Calculated properties

PBEsol gives rutile tantalum(IV) oxide (under uniaxial strain of +1.5% in the [100] direction) a computed band-gap energy of 0.0 eV. Experiment gives TaO2 (P42/mnm) a band gap of 0.3 eV (film, spectroscopic ellipsometry). PBEsol+D3(BJ) predicts that rocksalt potassium bromide (under uniaxial strain of -1.5% in the [111] direction) has a relative permittivity ε_r (electronic contribution, averaged over directions) of 2.618, a zero-frequency electronic refractive index (directional average) of 1.618 and a birefringence (n_e − n_o) of -0.002. Experimentally, unstrained KBr (Fm-3m) has a refractive index of 1.52 (infrared window material). Experimentally, unstrained KBr (rock salt, Fm-3m) has an electronic permittivity of 2.39. SevenNet-0 (machine-learned potential) gives tetragonal Ag5Mn2Sb (silver manganese antimonide) (I4mm) (remark: doubtful: it relaxed to a cell whose proportions differ from the given one's by over 8%) a Voigt–Reuss–Hill shear modulus of 10.02 GPa, a Young's modulus (Voigt–Reuss–Hill average) of 28.76 GPa and a ν_H of 0.435. PBEsol gives tetragonal CrCu2 intermetallic (I4/mmm) (remark: not the ground state; doubtful) a V/N of 11 Å³/atom.